Calculated properties

GW (G0W0@PBE) gives LiInO2 (P-6m2) (at 4 GPa, started as P3m1) a calculated smallest valence-to-conduction band gap at the same k-point of 1.991 eV. HSE06@PBE predicts that elpasolite Cs2NaLaCl6 (Fm-3m) has a calculated smallest valence-to-conduction band gap at the same k-point of 6.700 eV. HSE06@PBE gives Sr2MgWO6 (Fm-3m) (+2.4% biaxial strain in the (001) plane) a calculated smallest valence-to-conduction band gap at the same k-point of 4.607 eV. When unstrained Sr2MgWO6 (I4/m) is measured, the optical gap is 3.6 eV (onset of absorption, approximate). mBJ predicts that LiNO3 (lithium nitrate) (R-3c) has a calculated smallest valence-to-conduction band gap at the same k-point of 5.254 eV. HSE06 gives Sr2TiSnO6 (Fm-3m) (constrained to the Ba2TiSnO6 lattice) a calculated smallest valence-to-conduction band gap at the same k-point of 4.583 eV. PBE gives Y4N3F3 (P2/m) a calculated smallest valence-to-conduction band gap at the same k-point of 1.224 eV. vdW-DF-cx gives MgZn5O6 (R3) (ε_biax = -1% in the (0001) plane) a calculated smallest valence-to-conduction band gap at the same k-point of 1.207 eV. HSE06@PBE predicts that an isolated sheet of SnGeS2 (in-plane uniaxial ε = -0.75%, ⊥ shortest lattice translation) has a calculated smallest valence-to-conduction band gap at the same k-point of 1.992 eV. PBE gives GeSi2N4 (Pm) a calculated smallest valence-to-conduction band gap at the same k-point of 3.636 eV. PBE+rVV10L gives Ca2LaNbO6 (Pmm2) a calculated smallest valence-to-conduction band gap at the same k-point of 2.564 eV. GW (G0W0@PBE) gives In2AlP3 (P3m1) a calculated smallest valence-to-conduction band gap at the same k-point of 1.898 eV. PBEsol0 gives C (carbon) (Fd-3m) (ε_biax = +3.6% in the (001) plane) a calculated smallest valence-to-conduction band gap at the same k-point of 6.743 eV. When unstrained C (diamond, Fd-3m) is measured, the smallest direct gap is 7.12 eV (onset of direct absorption, natural diamond, optical absorption). PBE predicts that La4HfZr2O12 (R-3) (+2% strain along [11-20], no Poisson relaxation) has a calculated smallest valence-to-conduction band gap at the same k-point of 3.942 eV. HSEsol gives Sn2ZrTiO6 (P4/mmm) a calculated smallest valence-to-conduction band gap at the same k-point of 2.148 eV. HSE06@PBE gives GaSiTaO6 (P4_2nm) (at 7.5 gigapascals) a calculated smallest valence-to-conduction band gap at the same k-point of 4.414 eV. GW (G0W0@PBE) predicts that InAlAsSb (Pmm2) has a calculated smallest valence-to-conduction band gap at the same k-point of 0.624 eV. r2SCAN+D3(BJ) predicts that In2SeS (Pmn2_1) has a calculated smallest valence-to-conduction band gap at the same k-point of 1.711 eV. PBE0@PBE gives Ru4Ge3Si (R3) (-1.5% biaxial strain in the (0001) plane, other dimensions held) (remark: doubtful: the step to a band edge, which was taken from another method's bands, may not hold here) a calculated smallest valence-to-conduction band gap at the same k-point of 0.853 eV. SCAN gives SrPbTi2O6 (P4mm) a calculated smallest valence-to-conduction band gap at the same k-point of 2.497 eV. PBEsol+D3 predicts that MgZnO2 (R-3m) (+2% strain along [0001], no Poisson relaxation) has a calculated smallest valence-to-conduction band gap at the same k-point of 2.266 eV. Experimentally, MgZnO2 (alloy, P63mc) has a band gap of 4.5 eV (film). LDA (VWN) predicts that h-boron nitride (at 6 gigapascals) has a calculated smallest valence-to-conduction band gap at the same k-point of 2.918 eV. In experiments on BN (hexagonal (h-BN), P63/mmc), the smallest direct gap is 6.45 eV (film, doped, 300 K, photocurrent excitation spectroscopy). mBJ gives YLuO3 (P3m1) (ε_biax = +2% in the (11-20) plane) a calculated smallest valence-to-conduction band gap at the same k-point of 6.057 eV. PBEsol predicts that Ag2In2IClBr2 (P4mm) has a calculated smallest valence-to-conduction band gap at the same k-point of 1.704 eV. HSE06 gives Cs2LiSbCl6 (P4/mmm) (on the lattice of Cs2LiSbBr6) a calculated smallest valence-to-conduction band gap at the same k-point of 1.129 eV. GW (G0W0@PBE) gives cubic tripotassium antimonide a calculated smallest valence-to-conduction band gap at the same k-point of 1.588 eV. Experimentally, K3Sb (Fm-3m) has a band gap of 1.4 eV (cubic, p-type). revTPSS predicts that SnZnO2 (P4mm) has a calculated smallest valence-to-conduction band gap at the same k-point of 1.057 eV. GW (G0W0@LDA) predicts that Mg2SSe (P-4m2) ((001)-plane biaxial strain: +2%, cell clamped out of plane) has a calculated smallest valence-to-conduction band gap at the same k-point of 3.936 eV. PBE gives Li2MgSi2O6 (R-3) a calculated smallest valence-to-conduction band gap at the same k-point of 3.794 eV. PBE0 predicts that MgCd3S2Se2 (P3m1) has a calculated smallest valence-to-conduction band gap at the same k-point of 2.566 eV. r2SCAN+D4 gives K2SeO (P6_3mc) (uniaxial strain ∥ [0001]: +0.8%) a calculated smallest valence-to-conduction band gap at the same k-point of 1.332 eV. r2SCAN gives Si2CGe (P-4m2) (remark: doubtful: the gap is so narrow that the bands may be crossed or inverted) a calculated smallest valence-to-conduction band gap at the same k-point of 0.091 eV. PBE0@PBE predicts that SnO2 (P6222) (at 6 GPa) has a calculated smallest valence-to-conduction band gap at the same k-point of 4.209 eV. Experimentally, SnO2 (P42/mnm) at ambient pressure has a band gap of 3.6 eV (300 K, optical).